With DFT-LDA, we obtain for half-Heusler HfPtGe (F-43m) (remark: without LO-TO splitting) a highest-frequency Γ mode without LO–TO splitting of 186 1/cm.
Calculations on rock salt strontium sulfide (Fm-3m, No. 225) with GGA-PBEsol (remark: without LO-TO splitting) yield a highest-frequency Γ mode without LO–TO splitting of 186 1/cm. In the lab, SrS (Fm-3m) shows a zone-centre TO phonon of 185 cm⁻¹.
With r2SCAN meta-GGA, we obtain for beta-LiAl (Fd-3m) (-3% uniaxial strain along [111]) (remark: doubtful) an ab-plane unscreened plasma frequency of 2.956 eV.
Calculations on Y2HfB6 (R-3m) with GGA-PBE yield an E_form of -0.69 eV per atom.
With HSE06 hybrid DFT, we obtain for SrCd2As2 (P-3m1) a calculated energy band gap of 1.02 eV.
Calculations on copper (Fm-3m, No. 225) (+3% strain along [111], no Poisson relaxation) with GFN1-xTB (tight binding) yield an energy relative to the unstrained structure of 3.148 meV/atom and a σ (uniaxial, tension positive) of 2.487 GPa.
Calculations on α-hafnium (at 4.5 gigapascals) with DFT-LDA yield a volume of 20.2 Å³/atom. In experiments on Hf (P63/mmc) at ambient pressure, the volume is 22.35 Å³/atom (diffraction).
Calculations on galena (lead sulfide) (+3% biaxial strain parallel to (111)) with PET-MAD-S 1.6 (machine-learned potential) yield an energy relative to the unstrained structure of 10.56 meV/atom and an average in-plane stress (tensile positive) of 2.136 GPa.
With PET-MAD-S 1.6 (machine-learned potential), we obtain for ScYAlN3 (P3m1) (remark: without LO-TO splitting) a highest-frequency Γ mode without LO–TO splitting of 706 1/cm.
Calculations on Ta3NbC4 (Pm-3m, No. 221) with r2SCAN meta-GGA yield a calculated energy band gap of 0.00 eV.
With r2SCAN meta-GGA, we obtain for AlB2-type niobium diboride (+2% uniaxial strain parallel to [11-20]) an average DOS within approximately ±0.2 eV of the Fermi level of 0.327 states/eV per atom, a ⟨vF⟩ of 8.362 10⁵ m/s, a direction-averaged Drude plasma frequency of 8.399 eV, a ρ × λ (directional average) of 6.352 10⁻¹⁶ Ω m², an energy relative to the unstrained structure of 5.892 meV/atom and a σ (uniaxial, tension positive) of 10.07 GPa.
Calculations on Cd2STe (P-4m2, No. 115) (+1.5% biaxial strain parallel to (001)) with GGA-PBEsol yield a Voigt–Reuss–Hill shear modulus of 14.99 GPa, an E_Hill of 40.72 GPa, an elastic stiffness constant C11 of 75.42 GPa, an elastic stiffness constant C12 of 29.98 GPa and an elastic stiffness constant C13 of 41.65 GPa.
Calculations on C54-titanium disilicide with PET-OMAD-S (machine-learned potential) yield a volume of 13.8 Å³/atom. Measurements on TiSi2 (Fddd) find a volume of 14.14 Å³/atom (diffraction).
With GGA-PBEsol, we obtain for HfZrNb2N4 (P-6m2) (on the lattice of HfTaNb2N4) a room-temperature resistivity of 21.4 μΩ cm.
Calculations on shandite-type Ni3In2S2 with r2SCAN meta-GGA yield a room-temperature resistivity of 25.0 μΩ cm.
With GGA-PBEsol, we obtain for RuMoCSi (P3m1, No. 156) a ρ × λ (directional average) of 10.21 10⁻¹⁶ Ω m², a (ρλ)_ab of 8.274 10⁻¹⁶ Ω m², a ρλ along the c-axis of 19.21 10⁻¹⁶ Ω m², a Poisson's ratio (Voigt–Reuss–Hill average) of 0.365, a longitudinal wave speed cL in a polycrystal of 6.609 km/s and a shear sound speed (polycrystalline) of 3.045 km/s.
Calculations on In2AlN3 (P-3m1, No. 164) (+3% shear deformation between [0001] and [11-20]) with PET-OMAD-S+D3(BJ) (machine-learned potential) yield a lattice thermal conductivity (κxx + κyy + κzz)/3 at 300 K of 9.191 W m⁻¹ K⁻¹, a κ_lat ⊥ c at 300 K of 9.381 W m⁻¹ K⁻¹, a κph ∥ c at 300 K of 8.812 W m⁻¹ K⁻¹ and an average lattice thermal conductivity of the isotopically pure crystal at 300 K of 9.199 W m⁻¹ K⁻¹.
Calculations on AlB2N2P (I-4m2) (+2.4% biaxial strain in the (001) plane) with WC yield a mh* (harmonic average over directions) of 0.405 m0.
Calculations on ScCo2Si2 (I4/mmm, No. 139) with GGA-PBEsol yield an average DOS within approximately ±0.4 eV of the Fermi level of 0.551 states/eV per atom, a Voigt–Reuss–Hill shear modulus of 97.26 GPa, an E_Hill of 245.4 GPa, an elastic stiffness constant C11 of 271.8 GPa, an elastic stiffness constant C12 of 126.5 GPa and an elastic stiffness constant C13 of 111.5 GPa.
Calculations on A15 trivanadium silicide with BLYP yield an E_form of -0.31 eV per atom. Experimentally, it has a formation enthalpy of -36.9 kcal/mol (298 K).
With optB86b-vdW, we obtain for Au5Sn (R32) an average DOS within approximately ±0.2 eV of the Fermi level of 0.282 states/eV per atom.
Calculations on NbMo (Pm-3m) with GGA-PBEsol yield an average DOS within approximately ±0.2 eV of the Fermi level of 0.576 states/eV per atom, a ⟨vF⟩ of 8.615 10⁵ m/s, a Voigt–Reuss–Hill shear modulus of 87.13 GPa, an E_Hill of 232.4 GPa, a direction-averaged Drude plasma frequency of 8.505 eV and a ρ × λ (directional average) of 6.227 10⁻¹⁶ Ω m².
With GW (G0W0@PBE), we obtain for AlBP2 (P3m1, No. 156) a calculated energy band gap of 1.12 eV.
Calculations on MgCdS2 (P3m1, No. 156) with HSE06@PBE yield a calculated energy band gap of 2.83 eV.